Computed values

Cs<sub>2</sub>H<sub>2</sub>SSe [Pm, No. 6] was studied in PBEsol, where its theoretical band-gap energy equals 2.82 eV.
Within r²SCAN, ZnTe [P6422] is found to have an atomic volume of 25.9 Å^3/atom. Experiment gives ZnTe (F-43m) a volume of 28.22 Å³/atom (diffraction).
Within PBEsol, Ca<sub>3</sub>NSb [Pm-3m, No. 221] (external pressure of 1.5 GPa) is found to have an atomic volume of 21.6 Å^3/atom. As measured, Ca3NSb (Pm-3m) at ambient pressure has a volume of 22.87 Å³/atom (diffraction).
Within LDA, MoZn3 [P4/mmm] is found to have a minimum optical phonon frequency ω<sub>min</sub> at the Γ point (imaginary modes negative) of 95.75 cm-1.